When a 2D sheet of antimony tritelluride (uniaxial strain of +4% in the sheet plane, transverse to the shortest primitive vector) is calculated with HSE06@PBE, the ionization potential is 4.92 eV.

When zinc blende SiGe (+1.6% (110) biaxial strain, out-of-plane dimension fixed) is calculated with PBEsol, the average nearest-neighbor distance ⟨d$_{NN}$⟩ is 2.417 Å, the minimum first-shell coordination distance d$_{min}$ of Ge is 2.417 Å and the distance from germanium to the furthest atom in its first coordination sphere is 2.430 Å.

When CoCu$_{2}$Ti (space group P4mm) is calculated with PET-OMat-S (machine-learned potential), the V/N is 12.6 Å^3/atom.

When AlBN$_{2}$ (space group Pm) ((001) biaxial strain, ε = +2.4%) is calculated with rev-vdW-DF2, the strain energy per atom is 10.58 meV atom⁻¹ and the avg. in-plane stress (+ = tension) is 7.353 GPa.

We ran LDA+SOC on CaAgAs (space group P-62m) (remark: doubtful: the gap is so narrow that the bands may be crossed or inverted) and found that its theoretical min. direct gap is 0.084 eV.

When TiWAl6 (space group P4/mmm) is calculated with PBE, the V/N is 15.4 Å^3/atom.

We ran HSE06@PBE on cassiterite (tin(IV) oxide) (+2.25% shear, axes [100] and [001]) and found that its theoretical min. direct gap is 2.376 eV. Experiment gives SnO2 (P42/mnm) a band gap of 3.6 eV (n-type).

When a sheet of Mg2SnBr6 (+1.5% biaxial strain in its plane) is calculated with PBE, the ionization potential is 6.52 eV.

When PbPd$_{2}$O$_{3}$ (space group Cmmm) (P = 12 GPa) is calculated with WC, the mean density of states in a window of roughly ±0.2 eV centred on E$_{F}$ is 0.691 states/eV per atom.

When TiNb$_{2}$N$_{3}$ (space group P4/mmm) is calculated with PET-OMat-S (machine-learned potential), the second-order elastic constant C$_{44}$ is 56.54 GPa, the Poisson's ratio (Voigt–Reuss–Hill average) is 0.335, the longitudinal wave speed c$_{L}$ in a polycrystal is 7.566 km/s, the polycrystalline shear wave velocity is 3.772 km/s and the θ$_{D}$ from the mean sound velocity is 573.0 K.

When Nb$_{3}$V$_{3}$C$_{4}$ (space group P4mm) (P = 2.5 GPa) is calculated with SCAN, the mean density of states in a window of roughly ±0.2 eV centred on E$_{F}$ is 0.585 states/eV per atom, the near-E$_{F}$ spin polarization is -12.61 % and the maximum spin magnetic moment on a single atom is 0.848 Bohr magnetons.

We ran PBE on RbCuTe (space group P4/nmm) (+1% (001) biaxial strain, out-of-plane dimension fixed) (remark: without LO-TO splitting) and found that its maximum zone-center phonon frequency (no LO-TO splitting) is 112 cm^-1.

When BaMg2Bi2 (space group P-3m1) (+2.4% uniaxial strain along [0001]) is calculated with revPBE+D3(BJ), the strain energy per atom is 3.947 meV atom⁻¹ and the uniaxial stress σ (positive in tension) is 1.671 GPa.

We ran LDA on elemental selenium (space group P3$_{1}$21) and found that its theoretical min. direct gap is 0.415 eV. Experiment gives it a smallest direct gap of 1.95 eV (at an unstated temperature).

We ran AM05 on Hf3W3Ga2 (space group R32) (+0.5% biaxial strain in the (0001) plane) and found that its mean density of states in a window of roughly ±0.2 eV centred on E$_{F}$ is 1.027 states/eV per atom.

When La2Ru6InSi3 (space group Pmm2) (+1.5% uniaxial strain along [001]) is calculated with PBEsol (remark: doubtful), the distance from lanthanum to the furthest atom in its first coordination sphere is 3.891 Å.

When AuCuIn (space group F$\bar{4}$3m) is calculated with PET-OMAD-S (machine-learned potential), the ΔE$_{f}$ is 0.04 eV atom⁻¹.

When Cs$_{3}$ClBr$_{2}$ (space group P$\bar{6}$m2) is calculated with PBEsol+D3(BJ), the G$_{Hill}$ is 5.40 GPa, the modulus of elasticity (Hill average) is 14.49 GPa, the second-order elastic constant C$_{11}$ is 17.70 GPa, the second-order elastic constant C$_{12}$ is 13.24 GPa and the second-order elastic constant C$_{13}$ is 12.48 GPa.

We ran PBE on α-Si3N4 (space group P31c) and found that its static dielectric constant ε$_{0}$ is 8.2. As measured, it has a static permittivity of 7.68 (α, CVD, at 35 GHz, density 3.15 g/cm3).

We ran PBE on CaGaSiH (space group P3m1) and found that its minimum optical phonon frequency ω$_{min}$ at the Γ point (imaginary modes negative) is 144.6 cm^-1.

When a 2D sheet of PbTiTe$_{3}$ is calculated with rev-vdW-DF2, the vacuum work function is 5.08 eV.

When MnFe$_{2}$Ni$_{3}$ (space group P4/mmm) is calculated with PET-OMat-S (machine-learned potential), the bulk modulus B$_{0}$ is 153 GPa.

We ran PBEsol on indium orthoniobate (space group I$\bar{4}$m2) and found that its mass per unit volume is 5.410 g/cm^3, its average nearest-neighbor distance ⟨d$_{NN}$⟩ is 2.003 Å, its lattice parameter a is 3.873 Å, its lattice constant c is 11.12 Å and its mean distance between the indium site and the 6 closest atoms is 2.196 Å.

We ran PBEsol on Mn$_{3}$FeSi$_{4}$ (space group R3) and found that its lattice parameter a is 6.306 Å, its lattice constant c is 7.691 Å, its mass per unit volume is 6.264 g/cm^3, its average nearest-neighbor distance ⟨d$_{NN}$⟩ is 2.257 Å, its minimum first-shell coordination distance d$_{min}$ of Si is 2.244 Å and its distance from silicon to the furthest atom in its first coordination sphere is 2.772 Å.